compound; symmetry; system; method; remark; result; expt.
BaLu₂O₄; Fd3̄m; -; DFT (PBEsol); -; "elastic stiffness constant C44 49.52 GPa; ν_VRH 0.368; polycrystalline longitudinal sound velocity 4.556 km s⁻¹; polycrystalline shear wave velocity 2.080 km s⁻¹; elastic Debye temperature θD 274.5 K"; -
Lu₂CuAl₃; P3m1; lattice parameters set to Y₂CuAl₃ values; DFT (PBEsol); -; "mean nearest-neighbour (NN) spacing 2.719 Å; mean distance between the lutetium site and the 14 closest atoms 3.179 Å"; -
Li₂LaAlTe₄; P2/m; -; PET-MAD-S 1.6 (machine-learned potential); without LO-TO splitting; maximum zone-center phonon frequency (no LO-TO splitting) 289 cm-1; -
CrB-type scandium monosilicide; Cmcm; under 2.5 GPa pressure; PET-OMat-S (machine-learned potential); -; mean atomic volume 17.7 Å³/atom; -
seleninyl difluoride (SeOF₂); P2₁/m; -; HSE06+D3; -; mean atomic volume 17.1 Å³/atom; SeOF2 (Pca21): volume 16.44 Å³/atom (diffraction)
L21 Co₂FeSi; -; (001)-plane biaxial strain: +0.75%; PET-OMat-S (machine-learned potential); -; mean atomic volume 11.1 Å³/atom; -
copper aluminium disulphide (CuAlS₂); P3m1; -; HSEsol; -; calculated bandgap 0.93 eV; CuAlS2 (chalcopyrite, I-42d): band gap 3.5 eV
Ti₂WB₆; R3̄m; -; PET-OMat-S (machine-learned potential); -; "G_VRH 223.8 GPa; Young's modulus (Voigt–Reuss–Hill average) 523.9 GPa; elastic stiffness constant C11 601.9 GPa; elastic stiffness constant C12 91.20 GPa; elastic stiffness constant C13 142.5 GPa; elastic stiffness constant C33 438.7 GPa"; -
LiCuIn₂Te₄; I4̄2m; -; PBE0-1/3; -; mean atomic volume 31.4 Å³/atom; -
Sr₂Li₂SSeF₂; P4mm; -; DFT (r2SCAN); -; mean atomic volume 18.3 Å³/atom; -
zinc-blende beryllium selenide; -; under 5 GPa pressure; r2SCAN+D4; -; static εr 7.2; -
CsRbGe2F6; Pm; -; HSE06+BSE; -; "lowest direct exciton binding energy 1.727 eV; EX (lowest bright state) 3.257 eV; real part of the complex refractive index at 589 nm with excitonic effects 1.754"; -
ordered AlSeBr₀.₂₅Cl₀.₂₅I₀.₅; P1; lattice parameters set to Al₄Te₄BrClI₂ values; r2SCAN+D3(BJ); -; "mean nearest-neighbour (NN) spacing 2.358 Å; mean distance between the selenium site and the 3 closest atoms 2.470 Å"; -
delafossite copper(I) ferrite; R3̄m; -; hybrid DFT (HSE06); -; net magnetization 1.25 Bohr magnetons per atom; saturation moment per atom 1.25 μB (delafossite, rhombohedral, powder, in a saturating field, 8 K, pulsed-field magnetization)
In₅Ga₂Sb₇; I4̄m2; -; hybrid DFT (HSE06); doubtful: the gap is so narrow that the bands may be inverted; harmonic mean of the directional hole effective masses 0.049 m_e; -
β-gallia; C2/m; (010)-plane biaxial strain: -1.5%; DFT (PBEsol); -; calculated minimum direct band gap 2.345 eV; unstrained Ga2O3 (β, C2/m): smallest direct gap 4.9 eV (ARPES)
YLu3Sb2Te2; Cm; -; optB88-vdW; doubtful: it includes the strain energy of another functional's geometry; mixing energy relative to Y₂SbTe and Lu₂SbTe in the R3̄m structure 0.506 meV/atom; -
CaIrCoSi₂; I4̄m2; -; vdW-DF2; -; mean atomic volume 17.2 Å³/atom; -
La₄Te₂Se₂HF₃; Cm; -; DFT (PBEsol); -; "polycrystalline shear wave velocity 2.582 km s⁻¹; elastic Debye temperature θD 306.7 K"; -
ordered Ba₀.₅Sr₀.₅La₂CdO₅; I422; lattice parameters set to BaSrLa₄Zn₂O₁₀ values; r2SCAN+D3(BJ)-ATM; -; "lowest zone-centre optic mode frequency (negative when imaginary) 34.66 cm-1; relative permittivity εr (electronic contribution, averaged over directions) 4.582; mean long-wavelength refractive index 2.140; Δn (ne − no) -0.028"; -
K3NbO4; I4/mmm; -; DFT (LDA); -; calculated minimum direct band gap 0.740 eV; -
PbAg2S2; P-3m1; -; hybrid DFT (HSE06); -; mean atomic volume 22.4 Å³/atom; -
Mo₂GaC MAX phase; P6₃/mmc; uniaxial strain ∥ [11̄00]: +2%; DFT (LDA); -; density of states within about 0.2 eV of the Fermi energy 0.587 states/eV per atom; -
HfV₃S₃Se₅; Pm; lattice parameters set to HfPt₃S₃Se₅ values; r2SCAN+D3(BJ); -; "mean nearest-neighbour (NN) spacing 2.454 Å; mean distance between the vanadium site and the 6 closest atoms 2.505 Å"; -
MnFePtGa; F4̄3m; -; MACE-MPA-0 (machine-learned potential); -; "G_VRH 54.78 GPa; Young's modulus (Voigt–Reuss–Hill average) 148.0 GPa; elastic stiffness constant C11 191.3 GPa; elastic stiffness constant C12 152.4 GPa; elastic stiffness constant C44 106.2 GPa; ν_VRH 0.351"; -
Mo3Rh2Pt; P3m1; -; mBEEF; -; density of states within about 0.2 eV of the Fermi energy 1.003 states/eV per atom; -
AgHg₂GaTe₄; I4̄2m; -; DFT (PBEsol); -; "elastic stiffness constant C44 22.16 GPa; ν_VRH 0.344; polycrystalline longitudinal sound velocity 3.067 km s⁻¹; polycrystalline shear wave velocity 1.494 km s⁻¹; elastic Debye temperature θD 157.3 K"; -
Cs₂MgH₄; I4/mmm; -; DFT (PBEsol); -; static εr 8.8; -
Ba2Cu2HfSe3S2; C2/m; -; SOGGA; -; ΔHf -1.36 eV/atom; -
β-PdCu; -; -; DFT (r2SCAN); -; mean atomic volume 13.2 Å³/atom; volume 13.34 Å³/atom (diffraction)
MgCd2S2Te; P3m1; at 6 GPa; DFT (r2SCAN); -; lowest zone-centre optic mode frequency (negative when imaginary) 20.36 cm-1; -
NaAg₃Cl₂I₂; C2; -; LDA+SOC; doubtful: it includes the strain energy of another functional's geometry; ΔHf -0.73 eV/atom; -